First-principles data

PBE+D3(BJ) gives P (No. 64) (remark: without LO-TO splitting) a maximum zone-center phonon frequency (no LO-TO splitting) of 462 1/cm. As measured, P (Cmce) has a highest zone-centre phonon of 467 cm⁻¹ (orthorhombic A17 black phosphorus, Raman).
DFT-PBEsol gives ScInAlGaO$_6$ (No. 146) ((0001) in-plane biaxial strain of -0.75%) a cell volume per atom of 10.5 Å^3/atom.
DFT-PBEsol predicts that VMoO$_5$ (No. 85) (+1.2% shear deformation between [001] and [110]) (remark: doubtful) has a total energy per atom referenced to zero strain of 0.109 meV per atom and a shearing stress (τ) of 0.189 GPa.
rigid-ion Morse (force field) predicts that Si2GeO6 (C222) (-2.4% biaxial strain in the (001) plane) has a cell volume per atom of 14.6 Å^3/atom.
DFT-PBE gives Ni$_2$Al$_3$ (No. 164) (same cell size and shape as Pt$_2$Al$_3$) a ρλ along the c-axis of 19.79 10⁻¹⁶ Ω m².
PET-OMat-S (machine-learned potential) gives Mg$_5$Zn$_3$SSe$_7$ (No. 160) a ΔH$_f$ of -1.06 eV per atom.
DFT-r2SCAN predicts that anti-CdCl2-type Cs$_2$O (+2.4% biaxial (0001) strain at constant perpendicular cell length) has a calculated energy gap of 1.13 eV. Experiment gives Cs2O (R-3m) a band gap of 2.0 eV (n-type).
DFT-PBE predicts that VNb$_2$TaSe$_8$ (No. 65) has a N(E) within ~0.4 eV of E$_F$ of 0.630 states/eV per atom and a DOS spin polarization near E$_F$ of 15.24 %.
SCAN predicts that Mg$_3$As$_2$ (No. 224) (+2.4% biaxial (001) strain at constant perpendicular cell length) has a calculated E$_g$ (direct) of 1.020 eV. Experiment gives unstrained Mg3As2 (cubic, Ia-3) a band gap of 2.6 eV.
DFT-PBE predicts that RbYMo$_2$O$_6$ (No. 123) has a cell volume per atom of 12.6 Å^3/atom.
DFT-PBEsol predicts that C (Ia-3) has a ρ of 3.616 g/cm^3, a nearest-neighbor distance averaged over all atoms of 1.455 Å, a lattice constant a of 4.452 Å and a closest interatomic contact involving carbon of 1.455 Å. In the lab, C (phase not stated) shows a density of 3.5 g/cm³ (293 K, higher of two allotrope values).
GFN1-xTB (tight binding) predicts that 2H-Ge has a cell volume per atom of 24.3 Å^3/atom. In the lab, Ge (Fd-3m) shows a volume of 22.64 Å³/atom (298 K, diffraction).
non-SCC DFTB (tight binding) gives 3C-SiC (No. 216) (+1.2% uniaxial deformation along [110]) a cell volume per atom of 10.6 Å^3/atom. Experiment gives unstrained SiC (F-43m) a volume of 10.35 Å³/atom (diffraction).
DFT-PBEsol gives half-Heusler MgCuSb (F-43m) a ρ of 5.938 g/cm^3, a nearest-neighbor distance averaged over all atoms of 2.670 Å, a lattice constant a of 6.167 Å and an average of the 4 shortest interatomic distances from the Sb site of 2.670 Å. Experimentally, it has a = 6.152 Å (cubic fluorite-like).
SevenNet-0 (machine-learned potential) predicts that InGa$_3$Al$_2$N$_6$ (No. 156) has a bulk modulus of 175 GPa.
DFT-PBEsol gives GeSi$_2$ (No. 164) (+3.6% biaxial (0001) strain at constant perpendicular cell length) (remark: without LO-TO splitting) a maximum zone-center phonon frequency (no LO-TO splitting) of 468 1/cm.
DFT-r2SCAN predicts that Ga$_6$N$_5$P (No. 156) ((0001) in-plane biaxial strain of +3%) has a N(E) within ~0.4 eV of E$_F$ of 0.033 states/eV per atom.
DFT-r2SCAN gives AlB2-type TaB$_2$ (No. 191) a lowest zone-center optical phonon frequency (negative if imaginary) of 411.4 1/cm.
DFT-PBE predicts that MnHgSSe (No. 156) (0.5 GPa) (remark: doubtful) has a N(E) within ~0.2 eV of E$_F$ of 0.044 states/eV per atom and a DOS spin polarization near E$_F$ of 42.47 %.
DFT-PBE predicts that Ca$_2$TiNbO$_6$ (No. 123) has a ΔH$_f$ of -2.93 eV per atom.
DFT-r2SCAN predicts that SnIn (No. 227) (remark: doubtful: it includes the strain energy of another functional's geometry) has a ΔE vs. C2/m order of 0.213 meV per atom.
DFT-r2SCAN gives BaPbZr$_2$O$_6$ (No. 8) (remark: doubtful: it includes the strain energy of another functional's geometry) a total-energy difference E − E_Amm2 of -0.03 meV per atom.
DFT-PBEsol gives KBe$_2$BO$_3$F$_2$ (No. 167) (-1.2% uniaxial deformation along [0001]) a mean strain normal to the load axis of 0.071 %.
DFT-PBEsol gives GeSi$_3$O$_8$ (No. 5) (+2.4% biaxial (001) strain at constant perpendicular cell length) a CBM effective mass of 0.61 m0.
DFT-PBE gives Cu$_3$Rh (No. 166) a cell volume per atom of 12.7 Å^3/atom.
B3LYP predicts that SiGe5N8 (Pm) (+1.6% biaxial strain in the (001) plane) has a calculated energy gap of 4.24 eV.
MACE-MPA-0 (machine-learned potential) predicts that YPt$_5$ (No. 191) has a cell volume per atom of 18.4 Å^3/atom.
DFT-PBE gives YReRu$_2$Si$_2$ (No. 65) (+1% uniaxial deformation along [100]) a cell volume per atom of 16.5 Å^3/atom.
WC+SOC predicts that Fe$_2$YSi$_2$ (No. 139) (same cell size and shape as Fe$_2$ZrSi$_2$) has a N(E) within ~0.2 eV of E$_F$ of 0.883 states/eV per atom.
DFT-PBE gives CoMgF$_4$ (No. 65) a magnetic moment per atom of 0.50 μ_B/atom.
MACE-MPA-0 (machine-learned potential) gives In2GaAs3 (P3m1) (on the lattice of In2GaSb3) a bulk modulus of 21 GPa.
DFT-PBE predicts that Ga$_4$Sb$_3$Bi (No. 215) has a ρ of 5.758 g/cm^3, a nearest-neighbor distance averaged over all atoms of 2.707 Å, a lattice constant a of 6.266 Å and a closest interatomic contact involving bismuth of 2.751 Å.